DFT results

ZnB2Se4 [I-4], temperature: 300, grain: 20 by Boltzmann equation in r2SCAN -> mean lattice thermal conductivity at 300 K by the Boltzmann equation in r2SCAN 12.68 W/(m K), lattice thermal conductivity in its worst direction at 300 K by the Boltzmann equation in r2SCAN 11.81 W/(m K), ratio of the best direction's lattice thermal conductivity to the worst's at 300 K by the Boltzmann equation in r2SCAN 1.22, mean width of the phonons, as a share of their frequency, at 300 K by the Boltzmann equation in r2SCAN 0.60 %, share of the lattice thermal conductivity that is tunnelling between modes at 300 K by the Boltzmann equation in r2SCAN 0.65 %, mean lattice thermal conductivity in r2SCAN at 300 K in grains of 20 nm 3 W/(m K)
tetragonal BaCa$_{2}$LaIr [P4/mmm] by r²SCAN -> calculated band gap 0.00 eV
cubic RbMoO$_{3}$ [Pm$\bar{3}$m] by r²SCAN -> bulk modulus 203 GPa
CaThTa2O8 [C2] by r2SCAN, at 300 K with vibrations -> volume at 300 K with vibrations by r2SCAN 13.11 Å³ per atom
delafossite YCuO$_{2}$ [R$\bar{3}$m] by HSE06 -> calculated least direct gap 4.02 eV
tetragonal TcC (technetium monocarbide) [I4$_{1}$md] by r²SCAN -> energy of formation 0.11 eV/atom
ZnTe (zinc telluride) by r²SCAN -> volume 28.6 Å³/atom; vs experimental value: volume 28.22 Å³/atom (diffraction)
hexagonal BiTa$_{3}$S$_{6}$ [P6$_{3}$22] by r²SCAN -> bulk modulus 71 GPa
CsRb5BaSi8O20 [P1] by HSE06 -> calculated band gap 5.92 eV
tetragonal CsZnBiSb [I4/mmm] by r2SCAN+rVV10 -> energy of formation -0.32 eV/atom
tetragonal Cr$_{2}$Mn$_{6}$Cu$_{3}$Al$_{8}$Si$_{10}$ [I4/mmm] by r²SCAN -> bulk modulus 182 GPa
trigonal BiMgZnAlTe$_{2}$ [P3m1] by G0W0@r2SCAN (with r2SCAN's spin-orbit coupling added) -> calculated least direct gap by G0W0 with spin-orbit coupling 0.87 eV, calculated excess of the least direct gap over the band gap by G0W0 with spin-orbit coupling 0.00 eV
trigonal TiTaRe$_{2}$ [P3m1] by r²SCAN -> energy of formation -0.22 eV/atom
hexagonal YSc$_{6}$Se$_{8}$ [P6$_{3}$mc] by r²SCAN -> ratio of the second-greatest to the greatest of the three principal plasma energies 1, share of sunlight that a flat surface absorbs 59 %, transmittance of daylight through a film 10 nm thick 78 %, plasmonic quality −ε1/ε2 at 633 nm 0.09, reflectance at 633 nm 29 %, contrast of the reflectance between polarisations at 633 nm 10 points
orthorhombic GdFe$_{3}$O$_{6}$ [Pnma] by HSE06, on the structure from r2SCAN, of the electrons alone, at long wavelengths -> refractive index in HSE06 2.302, birefringence in HSE06 0.067
orthorhombic Mo$_{2}$Pt [Cmcm], (112) slab by r²SCAN -> work function 4.24 eV
rhombohedral PbInSeI [R3m] by HSE06 -> calculated least direct gap 0.82 eV, calculated band gap with spin-orbit coupling 0.30 eV
cubic TiFeIrAl [F$\bar{4}$3m], temperature: 300, bands: hse06, carriers: electrons, doping: 19 by strained cells' stresses (r2SCAN) -> longitudinal modulus, as AMSET was given it 424 GPa
tetragonal ScTiPd$_{3}$ [I4mm] by r²SCAN -> root-mean-square Fermi velocity 4.40 10⁵ m/s, plasma frequency along a 4.43 eV, plasma frequency along b 4.43 eV, plasma frequency along c 2.24 eV
rhombohedral bismuth iron oxide by a switching path (energies and Berry phases in r2SCAN+U+rVV10) -> ideal switching field 10.9 MV/cm
monoclinic Hg$_{2}$TeF$_{5}$ [Cm] by LDA -> energy of formation -1.71 eV/atom
delafossite LaCuO$_{2}$ [R$\bar{3}$m], temperature: 300 by r²SCAN -> lattice thermal conductivity along c at 300 K by the Boltzmann equation in r2SCAN 20.51 W/(m K)
hexagonal RbCuSe [P6$_{3}$/mmc] by r2SCAN+rVV10 -> bulk modulus 41 GPa
trigonal Bi$_{3}$O$_{3}$S [P$\bar{3}$1m] by r²SCAN -> net moment 0.00 μB/atom
Fe2Ni [Cmcm] by r2SCAN, Reuss's bound at 300 K -> Reuss bulk modulus at 300 K by r2SCAN 175.6 GPa; vs experimental value: Fe2Ni (alloy, Fm-3m): bulk modulus 101.6 GPa (298 K, adiabatic)
rhombohedral NaSbS$_{2}$ (sodium metathioantimonite) [R$\bar{3}$m] by r²SCAN -> volume 22.8 Å³/atom; vs experimental value: NaSbS2 (P-1): volume 23.95 Å³/atom (diffraction)
monoclinic GeNb$_{2}$O$_{5}$S [Cc] by r2SCANh (remark: without LO-TO splitting) -> top optical phonon 918 cm-1
hexagonal MgBeMn$_{2}$Ga$_{4}$Mo$_{3}$O$_{16}$ [P6$_{3}$mc] by HSE06 -> calculated least direct gap 2.73 eV, calculated band gap with spin-orbit coupling 2.61 eV, density 5.60 g/cm³, energy above competing phases 29 meV/atom
rhombohedral TlMg$_{2}$SbO$_{6}$ [R3] by r2SCAN+rVV10 -> density 6.86 g/cm³, energy above competing phases 8 meV/atom, cohesive energy 4.62 eV/atom
La4Al3 [P6/mmm] by r²SCAN -> width of the hyperbolic range of photon energy 0.00 eV, chroma C* 1, lightness L* 87, redness a* -1, yellowness b* 1, least plasma energy over polarisations 3.08 eV
orthorhombic OsSi$_{2}$ (osmium disilicide) [Cmce], temperature: 300 by r²SCAN -> lattice thermal conductivity in its best direction at 300 K by the Boltzmann equation in r2SCAN 21.33 W/(m K), mean lattice thermal conductivity with one isotope of each element at 300 K by the Boltzmann equation in r2SCAN 20.87 W/(m K), share of the heat-carrying phonons' scattering that is by four-phonon collisions at 300 K by the Boltzmann equation in r2SCAN 1.0 %, free path beyond which half of the heat is carried at 300 K by the Boltzmann equation in r2SCAN 108.0 nm, lattice thermal conductivity along a at 300 K by the Boltzmann equation in r2SCAN 21.33 W/(m K), lattice thermal conductivity along b at 300 K by the Boltzmann equation in r2SCAN 20.91 W/(m K)
KAgS [Cmcm] by HSE06 -> calculated least direct gap 2.67 eV, calculated band gap with spin-orbit coupling 2.57 eV